Compound  Space group  Case  Theory  Result  expt.
ilmenite-type lithium metaniobate  -  (0001)-plane biaxial strain: -1.2%  DFT-PBEsol  volume per atom 11 Å^3/atom  unstrained LiNbO3 (R-3): volume 11.26 Å³/atom (diffraction)
Mg7Se2Te5  R3m  -  DFT-PBE  electron band mass 0.21 m_0  -